Ta6Ir5Ru3Al2 (space group I4mm)
functional: vdW-DF2
remark: doubtful: it includes the strain energy of another functional's geometry
formation energy per atom: -0.5 eV/atom

ScMoO2 (space group R-3m)
functional: MACE-MPA-0 (machine-learned potential)
atomic volume: 14 Å³ per atom

SrTiO3 (space group R-3), (10-11) slab, 17.8 Å slab
functional: HSE06
valence band maximum below the vacuum level: 5.4 eV
measured: SrTiO3 (cubic perovskite, Pm-3m): ionisation energy = 7.5 eV ((001) face, photoelectron spectroscopy)

Au2BrI (space group P42cm), sheet, 1 layer
functional: PET-OMat-S+D3(BJ) (machine-learned potential)
energy of cleavage: 0.3 J m⁻²

RuNi3Cu2 (space group P3m1)
functional: PBEsol
atomic volume: 11 Å³ per atom

FeCo14Ge (space group P4/mmm), neutral O interstitial, 32-atom cell
functional: LDA
density of electronic states g(E) within roughly 0.4 eV on either side of the Fermi level: 1.382 states/eV per atom
electron spin polarization in an energy window around E_F: -22.46 %
total spin moment per cell: 42.31 μB
largest local magnetic moment (spin contribution): 2.346 μB

Co2Al3 (space group I4/mmm), Zn substituting for Co, 1 in 10
functional: PBEsol
substitutional energy: 1.5 eV

CdNiC2O6 (space group R-3), neutral missing C atom (VC), 40 atoms per supercell
functional: r2SCAN+rVV10
remark: doubtful: the run may have ended in a false, metastable or unconverged electronic or spin state
total spin moment per cell: 12 μB
largest local magnetic moment (spin contribution): 1.869 μB

BaCu2Se2 (space group P-3m1), (11-20) surface, 10.4 Å film
functional: HISS+SOC
calculated lowest direct band-gap energy E_dir: 2.178 eV
measured: bulk BaCu2Se2 (Pnma): band gap = 1.8 eV (powder, 295 K, diffuse reflectance)

Ge2Si3C3 (space group Pm), Ga substituting for Ge (site 2 of 2), 1 in 8
functional: HSE06
density of electronic states g(E) within roughly 0.4 eV on either side of the Fermi level: 0.107 states/eV per atom

YbAuSb (space group P63mc), (10-10) surface, 8.1 Å film
functional: SCAN+rVV10
remark: 4f levels left out
valence band maximum below the vacuum level: 4.5 eV

HfPt2Se4TeS (space group P1)
functional: rev-vdW-DF2
ρ_calc: 8.304 g/cm^3
⟨d_NN⟩: 2.534 Å
a-axis length: 7.030 Å
length of lattice vector b: 7.056 Å
cell parameter along the c axis: 9.528 Å
mean interatomic distance between tellurium and its 3 nearest neighbouring atoms: 2.757 Å

Bi2Ge3O9 (space group P63/m), C replacing Ge (CGe), 1 out of 6
functional: HSE06
cell parameter along the c axis: 9.784 Å
mean dopant-site bond length (CN = 4): 1.396 Å
relative variation of the volume per atom: -5.147 %

Li2YScSe4 (space group P2/m), neutral antisite Y on the Li sublattice (YLi) (site 2 of 2), 32 atoms per supercell
functional: r2SCAN+D3(BJ)
calculated largest gap near E_F: 1.313 eV
calculated electronic gap between occupied and empty levels: 0.000 eV

Ba2Rh2Zn (space group R-3m)
functional: r2SCAN
atomic volume: 33 Å³ per atom

ZrSnO4 (space group I41md)
functional: r2SCAN+rVV10
remark: doubtful: it includes the strain energy of another functional's geometry
formation energy per atom: -2.9 eV/atom

Ta4CoSi (space group P4/mcc), (101) slab, 7.7 Å slab
functional: HISS
calculated E_gap: 0.0 eV

Ti5MoC4Si2 (space group P3m1), neutral missing Si atom (VSi) (next to 6 Ti), 48-atom simulation cell, with respect to the elemental phases
functional: HSE06
remark: doubtful: it includes the strain energy of another functional's geometry
E_form: 2.4 eV

BaPbIn4O8 (space group P2/m)
functional: PBEsol
E_mix (ref. PbIn2O4 and BaIn2O4, both R-3m): -8.302 meV/atom

ZrTi2Pt9 (space group P-3m1)
functional: EAM (force field)
atomic volume: 16 Å³ per atom

CdHg2S2Se (space group Cmc21)
functional: HSE06
calculated E_gap: 0.8 eV

In2Ti2O7 (space group C2/m)
functional: MS-B86bl
remark: doubtful
directionally averaged hole effective mass (harmonic mean): 1.355 m0

ordered Hf0.75Zr0.25STe (space group Pm)
functional: r2SCAN+D3(BJ)
a-axis length: 6.523 Å
length of lattice vector b: 3.769 Å
cell parameter along the c axis: 13.10 Å
ρ_calc: 6.549 g/cm^3
⟨d_NN⟩: 2.642 Å
β (conventional cell): 94.72 °

FeCo8 (space group I4/mmm), (100) slab, 3.7 Å slab
functional: vdW-DF-cx+SOC
E_vac − E_F: 4.5 eV